First-principles data

niobium platinum boride (NbPt₇B) in P4/mcc was studied in LDA, where its shear modulus G equals 39 GPa and its tensile modulus equals 110 GPa.
ordered In₀.₅Al₀.₅Se in C2/c was studied in r²SCAN+rVV10, where its ρ equals 4.47 g/cm^3, its energy relative to competing phases equals 74 meV atom⁻¹ and its cohesive energy (E_coh) equals 3.70 eV/atom.
niobium indium gallium antimonide (NbInGa₆Sb₈) in F4̄3m was studied in r²SCAN+rVV10, where its largest atom-resolved magnetic moment equals 1.24 Bohr magnetons, its μ_0M_s equals 0.00 T and its min(E_non-FM) − EFM equals -28 meV per magnetic atom.
A (0001) slab of hafnium cadmium thallium nitride (Hf₆Cd₄Tl₂N₃) in P3̄m1 was studied in r2SCAN, where its surface energy equals 0.16 J/m².
sodium strontium phosphide (NaSrP) in F4̄3m (elements: metals) was studied in r2SCAN, where its lowest energy change on exchanging the positions of two dissimilar atoms equals 0.61 eV.
Within HSE06+D3, bismuth indium fluoride (BiInF₈) in Cmmm is found to have an average volume per atom of 14.2 Å³ per atom.
Within r²SCAN+rVV10, barium calcium palladium oxide (Ba₂CaPd₃O₆) in Fmmm is found to have an average volume per atom of 15.5 Å³ per atom. In experiments on it, the volume is 15.55 Å³/atom (diffraction).
Cs2S2 in Immm was studied in r2SCAN, where its net magnetic moment μ equals 0.00 μB/atom.
rhombohedral samarium orthoaluminate was studied in HSE06 (remark: 4f levels left out), where its theoretical bandgap equals 6.24 eV.
Ca3Hf2O7 in Cmc21 was studied in HSE06, where its theoretical minimum direct band gap equals 6.26 eV.
Within r2SCAN, a (101) slab of holmium nickel germanide (HoNiGe₃) in Cmmm (no spin) is found to have a surface energy of 1.24 J/m².
Within r2SCAN, CaUO₄ (calcium monouranate) in Cmmm is found to have a ρ of 6.41 g/cm^3, an energy relative to competing phases of 70 meV atom⁻¹ and a cohesive energy (E_coh) of 6.56 eV/atom. Measurements on CaUO4 (R-3m) find a density of 7.45 g/cm³.
NaMgPt₆Ag₂B₂ in P6/mmm was studied in r2SCAN, where its average volume per atom equals 16.3 Å³ per atom.
Within r2SCAN, Cu2NiIn in Pmmn is found to have a shear modulus G of 45 GPa and a tensile modulus of 122 GPa.
Within r2SCAN, a (010) slab of calcium platinum silicide (Ca₂PtSi₃) in Fmmm is found to have a surface energy of 1.18 J/m².
Within band alignment in G0W0 (on r²SCAN's bands), a (010) slab of lead titanium oxide (PbTiO₄) in P2/c (remark: about 0.4 eV more on a face of like energy) is found to have a G0W0 ionization potential of 7.89 eV and a G0W0 electron affinity of the most stable surface of 4.92 eV.
Within r²SCAN+rVV10, Ga₂Te₃ (digallium tritelluride) in P4₂/mnm is found to have a ρ of 5.29 g/cm^3, an energy relative to competing phases of 58 meV atom⁻¹ and a cohesive energy (E_coh) of 3.04 eV/atom. Experiment gives Ga2Te3 (F-43m) a cohesive energy of 3.04 eV per atom (heats of formation). Experiment gives Ga2Te3 (sphalerite, F-43m) a density of 5.75 g/cm³.
Ag₂Nb₂VO₇F₃ in P2₁ was studied in r2SCAN, where its bulk modulus equals 49 GPa.
Within r2SCAN, zinc aluminum tantalum oxide (ZnAlTaO₅) in Cc is found to have a net magnetic moment μ of 0.00 μB/atom.
ordered Hf₀.₂₅Zr₀.₇₅SnO₃ in Pc was studied in r2SCAN, where its energy relative to competing phases equals 38 meV atom⁻¹.
VAsO₄ in P1̄ was studied in r2SCAN, where its average volume per atom equals 17.1 Å³ per atom.
Pt₃Ag₃Ga intermetallic in P6̄m2 was studied in r2SCAN, where its ΔHf equals -0.24 eV/atom.
Within HSE06, thallium titanium oxide (Tl₂Ti₂O₇) in Fd3̄m is found to have a theoretical minimum direct band gap of 0.99 eV, a theoretical Eg (with SOC) of 0.69 eV, a ρ of 7.99 g/cm^3 and an energy relative to competing phases of 99 meV atom⁻¹.
CaEr₂S₄ (calcium erbium sulfide) in Pnma was studied in r2SCAN, where its shear modulus G equals 36 GPa and its tensile modulus equals 92 GPa.
Within r2SCAN, ordered Cs₁.₅Li₀.₅Mo₃Se₄ in P1̄ is found to have a theoretical minimum direct band gap of 0.85 eV.
Within r2SCAN, tungsten rhenium silicide (W₇ReSi₄) in C2 is found to have a net magnetic moment μ of 0.00 μB/atom.
Within r²SCAN+rVV10, actinium scandium telluride (AcSc₁₁Te₁₂) in P3̄1m (no spin) is found to have a ρ of 5.86 g/cm^3, a cohesive energy (E_coh) of 4.67 eV/atom and a density of states at the Fermi energy of 0.749 per eV per atom.
cadmium aluminum fluoride (CdAl₂F₈) in P4₂/n was studied in a hybrid's calculation of manganese's light (HSE06 ΔSCF on r²SCAN+U's structure, scaled to measurement), where its Mn²⁺ emission energy equals 2.45 eV.
Within BEEF-vdW, calcium nickel copper arsenide (Ca₂NiCuAs₂) in P6̄m2 is found to have an average volume per atom of 20.4 Å³ per atom.
WSi2O6 in C2/c was studied in a search for hops corrected in HSE06 (with a learned potential, which alone relaxed some or all structures) (remark: here with no correction for the supercell's size), where its HSE06 migration barrier of interstitial Cu along the lowest-energy path equals 0.55 eV.
Within NEVPT2, Zn10Ti19O48 in C2 is found to have a d–d excitation energy to the ³T_2(F) state of nickel(II) of 1.21 eV, an E(³T_1(F)) of Ni²⁺ of 2.03 eV and a Ni(II) ³T1(P) d–d band energy of 3.61 eV.
B on Si's site in SiS2 in Ibam was studied in derived from HSE06, and from the study of a defect (r²SCAN+rVV10, against HSE06's band edges, with one trapped carrier's self-interaction removed), where its impurity acceptor level depth, measured from the closest band edge equals 1.47 eV.